SevenNet-l3i5 (machine-learned potential) predicts that Ta₂O₅ (space group I4/mmm, No. 139) (at 1.5 GPa) has a volume of 19.1 Å³ per atom. Experiment gives Ta2O5 (Pmmm) at ambient pressure a volume of 12.73 Å³/atom (diffraction). DFT-PBE gives KYO₂ (space group R3̄m, No. 166) (on the lattice of KBiO2) an electron effective mass of 0.44 electron masses.